| Compound | Space group | Case | measured | Functional | Remark | Mean atomic volume [Å³/atom] |
|---|---|---|---|---|---|---|
| In2NBi | #129 | - | - | PBEsol | - | 22 |
| AlGa7Te2Se6 | #156 | under uniaxial strain of -2% in the [1-100] direction | - | rev-vdW-DF2 | - | 26 |
| hcp Ar | #194 | - | - | r2SCAN+D3(BJ) | doubtful: two programs disagree under rVV10 | 37 |
| Al3CoTi2 | #65 | - | - | r²SCAN | doubtful | 15 |
| Hf5Ru | P4/mmm | - | - | SevenNet-0 (machine-learned potential) | - | 21 |
| SrB2F8 | #164 | - | SrB2F8 (Pbca): volume 11.90 Å³/atom (200 K, diffraction) | LDA | - | 11 |
| Sr2Pd3AuBi4 | P-4m2 | - | - | r²SCAN | - | 26 |
| Al3Zn2AuY3 | #189 | - | - | PBEsol | - | 20 |
| Ni2Fe3 | #166 | - | - | HSE06 | - | 12 |
| AuNaCaGeS4 | #5 | - | - | r²SCAN | - | 24 |
| Ca3Sr2Ba | #123 | biaxial ε∥ = +2%, (100) plane | - | PBEsol | - | 47 |
| Al2AgS4 | #111 | biaxial ε∥ = +1.5%, (001) plane | - | BLYP | - | 24 |
| ordered In0.625Ga0.375Bi | #12 | - | - | SevenNet-l3i5 (machine-learned potential) | - | 30 |
| V6GeGa | Pm-3 | at 6 GPa | - | PET-OMat-S (machine-learned potential) | - | 13 |
| Fe | #166 | - | Fe (Im-3m): volume 11.64 Å³/atom (10 K, diffraction) | PBEsol | - | 10 |
| Hg5Se4Te | R3m | - | - | Stillinger-Weber (force field) | - | 29 |